DFT results

At the r2SCAN+D3(BJ) level, Zn₂SbPI₂ (space group Pm) shows a threshold energy for strong absorption (10 per micrometer) of 2.419 eV, a spectral reflectance at 589 nm of 25.81 %, a real refractive index (589 nm) of 3.047, an imaginary refractive index (589 nm) of 0.223, a real refractive index (193 nm) of 1.358 and an imaginary refractive index (193 nm) of 1.835.
According to PBEsol, PbSnCdSe3 (space group C2) has a volume of 25.6 Å³ per atom.
At the HLE17 level, the Hf-Sn compound Hf₂Sn (space group I4/mcm) (remark: doubtful) shows a mean density of states in a window of roughly ±0.2 eV centred on E_F of 0.423 states/eV per atom.
According to r2SCAN+D3(BJ), vanadium replacing Mo (site 2 of 2) in titanium molybdenum sulfide (TiMo₂S₆) (space group Cm) (1/6 substitution) has a substitutional energy of -0.12 eV.
According to PBEsol, Cd_{Ag} in Ca-Mg-Ag compound Ca₄MgAg (space group P4/mmm) (1/4 substitution) has a substitutional energy of -0.08 eV.
According to HSE06, Ba2ScPd4Sb3 (space group P-4m2) has a bulk elastic modulus of 76 GPa.
At the r2SCAN level, the (0001) surface of Sc-Ir-Rh compound Sc₄Ir₂Rh (space group R-3m) (film thickness 21.9 Å) shows a mean density of states in a window of roughly ±0.2 eV centred on E_F of 0.544 states/eV per atom.
According to HSE06, Se_{S} (next to 4 Sc) in scandium silver sulfide (Sc₅AgS₈) (space group I-4m2) (1/16 substitution) has a substitutional energy of 0.38 eV.
Measurements on CdSe0.8Te0.2 (alloy, P63mc) find a band gap of 1.56 eV (film, optical absorption). According to DD-r2SCANH+SOC, a neutral Te interstitial in Cd5Se4Te (space group I-4) (30-atom cell) has a calculated widest DOS gap near the Fermi level E_F of 1.453 eV and a calculated energy gap between occupied and unoccupied states of 1.453 eV.
At the r2SCAN level, the (110) surface of Nb-Co-Ni-Al compound NbCoNiAl (space group F-43m) (film thickness 8.3 Å) shows an E_vac − E_F of 4.39 eV.
According to HSE12s+SOC, the (010) surface of barium platinum sulfide (Ba₆PtS₅) (space group C2/m) (film thickness 13.4 Å) has a conduction band minimum below the vacuum level of 1.91 eV.
At the SG4 level, Cs_{Ba} in barium tungsten indium oxide (Ba₂WInO₆) (space group Fm-3m) (1/8 substitution) (remark: doubtful: it includes the strain energy of another functional's geometry) shows a substitutional energy of 1.47 eV.
According to DD-PBE0, Te_{Br} (5-fold site) in Rb₂HfClBr₅ (space group I4mm) (1/20 substitution) (remark: doubtful: the cell's symmetry or starting geometry may have kept it from a lower structure) has a calculated widest DOS gap near the Fermi level E_F of 2.843 eV and a calculated energy gap between occupied and unoccupied states of 2.843 eV.
According to r2SCAN, In8Al15GeP24 (space group R3) has a maximum local spin moment of 0.148 μB.
According to HSE06, v_{O}⁰ (site 7 of 8) in calcium vanadium oxide (CaV₄O₈) (space group P1) (26-atom supercell) has a mean density of states in a window of roughly ±0.4 eV centred on E_F of 0.004 states/eV per atom, a net spin magnetisation per cell of 14 μB and a maximum local spin moment of 1.601 μB.
At the LDA level, V_{S}⁰ (site 1 of 3) in a sheet of niobium rhodium sulfide (Nb₂RhS₆) (45-atom supercell) shows an E_vac − E_F of 5.97 eV.
According to optPBE-vdW, V_{Br}⁰ (site 1 of 2) in FrNbOBr₄ (space group C2) (35-atom supercell, referenced to the pure elements) (remark: doubtful: it includes the strain energy of another functional's geometry) has a formation energy of 2.43 eV.
At the r2SCAN+rVV10 level, K_{Ba} (10-fold site) in barium iridium oxide (BaIrO₃) (space group C2/c) (1/6 substitution) shows a mean density of states in a window of roughly ±0.4 eV centred on E_F of 0.609 states/eV per atom.
According to r2SCAN, Pt_{Au} in calcium gold copper germanide (Ca₂AuCu₃Ge₄) (space group P-4m2) (1/4 substitution) has a mean density of states in a window of roughly ±0.4 eV centred on E_F of 0.362 states/eV per atom.
At the AM05 level, I_{Te} in Li₂MgGeTe₄ (space group I-4) (1/16 substitution) shows a net spin magnetisation per cell of 0.999 μB and a maximum local spin moment of 0.201 μB.
According to LDA, the (110) surface of ordered W₁.₅Mo₀.₅Cr (space group P4/mmm) (film thickness 6.5 Å) has an E_vac − E_F of 5.07 eV.
According to HISS, the (110) surface of Ti₄NbCN₄ (space group I4/mmm) (film thickness 8.5 Å) has an E_vac − E_F of 2.80 eV.
At the PBEsol level, Co_{Pt} (site 4 of 4) in La-Ru-Pt compound La₇RuPt₄ (space group Cm) (1/12 substitution) shows a mean density of states in a window of roughly ±0.4 eV centred on E_F of 0.734 states/eV per atom.
According to MS1, Au substituting for Ag in AgInGa2 (space group P4/mmm) (1 in 8) (remark: doubtful: it includes the strain energy of another functional's geometry) has a substitutional energy of -0.38 eV.
According to PBEsol, Cᵢ⁰ in Mn-Co-Al compound MnCo₅Al₄ (space group P4/mmm) (40-atom supercell) (remark: doubtful) has an electron spin polarization in an energy window around E_F of 17.97 %.
At the PBEsol level, ordered Mg₀.₇₅Zn₀.₂₅Se (space group P-43m) shows a low-frequency dielectric constant of 8.0.
At the LAK level, lead tantalum oxide (Pb₂Ta₁₅O₃₂) (space group R-3) shows a mean density of states in a window of roughly ±0.4 eV centred on E_F of 0.152 states/eV per atom.
According to vdW-DF-cx, the (110) surface of Mg-Zr-Co compound MgZrCo (space group Cmcm) (film thickness 12.4 Å) has a mean density of states in a window of roughly ±0.2 eV centred on E_F of 0.836 states/eV per atom.
According to r2SCAN, the (10-10) surface of BaZrO3 (space group R-3c) (3.4 Å film) has a conduction band minimum below the vacuum level of 1.49 eV.
According to PBEsol, a neutral Fe-on-Si antisite in Zr3FeAl3Si2 (space group P31m) (27-atom cell) has a mean density of states in a window of roughly ±0.4 eV centred on E_F of 0.508 states/eV per atom.
According to PBEsol, güggenite (MgCu₂O₃) has a mean density of states in a window of roughly ±0.4 eV centred on E_F of 0.365 states/eV per atom.
According to PBEsol, the (110) surface of cesium silver gallium chloride (Cs₂AgGaCl₆) (space group Fm-3m) (film thickness 14.3 Å) has an E_surf of 0.19 J m-2.